With PET-OMAD-S (machine-learned potential), we obtain for K2PtBr6 (P4/mnc) a volume of 29.8 Å³/atom. In the lab, K2PtBr6 (Fm-3m) shows a volume of 30.80 Å³/atom (diffraction). With PBEsol, we obtain for 6H-zinc sulfide (No. 186) (+3% axial strain in the [11-20] direction) a volume of 19.5 Å³/atom. Measurements on unstrained ZnS (4-layer polytype, P63mc) find a volume of 19.81 Å³/atom (diffraction).